[PET-OMat-S (machine-learned potential)] TaSi4C5 (space group Cm): lowest optical phonon at the zone centre (negative if imaginary) = 76.00 cm⁻¹
[MACE-MPA-0 (machine-learned potential)] zincblende AlAs (space group F-43m), uniaxial [111] strain of -1.5%: lowest optical phonon at the zone centre (negative if imaginary) = 331.9 cm⁻¹
[DFT-LDA] Ga5AlN6 (space group P31m), (0001)-plane biaxial strain: +3%: energy relative to the unstrained cell = 26.93 meV/atom, mean in-plane stress, positive in tension = 12.31 GPa
[HSE06@PBE] nitratine (NaNO3), under biaxial strain of +1.5% in the (0001) plane, other dimensions fixed: theoretical band gap = 5.20 eV
[r²SCAN0] Y5InN6 (space group C2/m): theoretical band gap = 2.89 eV
[DFT (PBEsol)] BiRuO3 (space group Pm-3m): density of states within about 0.2 eV of the Fermi level = 0.736 states/eV per atom, spin polarisation near the Fermi level = -40.38 %, largest spin moment on one atom = 0.647 μB
[GLLB-SC] HfZrTi2O8 (space group C222), -1% biaxial strain in the (100) plane (remark: doubtful): hole mass (harmonic mean over directions) = 3.139 m_e
[HSEsol] LiV2O5 (space group Pnma): magnetic moment = 0.12 μB/atom
[DFT (PBE)] SnGeBi4Te8, sheet, +2.4% biaxial strain in its plane: electron effective mass = 0.10 m_e
[r2SCAN meta-GGA] SiGe (space group P3m1), +2% uniaxial strain along [0001], other dimensions held: energy relative to the unstrained cell = 4.963 meV/atom, uniaxial stress, positive in tension = 3.527 GPa
[r²SCAN+rVV10] Mn2NiCu (space group R3m): density of states within about 0.2 eV of the Fermi level = 1.189 states/eV per atom, mean Fermi velocity = 2.473 10⁵ m/s
[PBE+U] Mn2GeO5 (space group Cmc2_1): largest spin moment on one atom = 4.000 μB
[SevenNet-l3i5 (machine-learned potential)] CsW3O9 (space group P6/mmm), uniaxial [0001] strain of +0.5%: volume = 14.8 Å³/atom
[DFT (PBEsol)] Hf3NiSi4 (space group Pm): density of states within about 0.2 eV of the Fermi level = 0.456 states/eV per atom
[DFT-LDA] rhombohedral CdSnO3, uniaxial [0001] strain of +1.5% (remark: doubtful): hole mass (harmonic mean over directions) = 2.377 m_e
[DFT (PBE)] Sr2TiRuO6 (space group I4/m): volume = 12.3 Å³/atom
[DFT (PBE)] B2 CoGa (space group Pm-3m) (remark: without LO-TO splitting): highest zone-center phonon = 230 cm-1
[r2SCAN meta-GGA] HfNbTi2O8 (space group Cmm2): magnetic moment = 0.09 μB/atom
[DFT (PBE)] IrO2 (space group P42/mnm), +2% uniaxial strain along [001]: volume = 11.0 Å³/atom [experiment: unstrained IrO2 (P42/mnm): volume = 10.68 Å³/atom (diffraction)]
[r2SCAN meta-GGA] NbMn (space group R-3m): theoretical band gap = 0.00 eV
[r2SCAN meta-GGA] Al2SbAs (space group P-4m2): lowest optical phonon at the zone centre (negative if imaginary) = 87.66 cm⁻¹
[DFT (PBEsol)] HfTiSiGeO8 (space group I-4m2), fixed HfZrSiGeO8 cell: hole mass (harmonic mean over directions) = 2.441 m_e
[r2SCAN meta-GGA] TiNbC2 (space group P4/mmm): density of states within about 0.2 eV of the Fermi level = 0.305 states/eV per atom, mean Fermi velocity = 6.600 10⁵ m/s, shear modulus (Hill average) = 219.1 GPa, Young's modulus (Hill average) = 525.0 GPa, elastic constant C11 = 568.7 GPa, elastic constant C12 = 175.6 GPa
[DFT (PBEsol)] BaTiO3 (space group Pm), (001)-plane biaxial strain: +1% (remark: doubtful): theoretical smallest direct gap = 2.091 eV [experiment: unstrained BaTiO3 (P4mm): smallest direct gap = 3.05 eV (298 K, optical absorption)]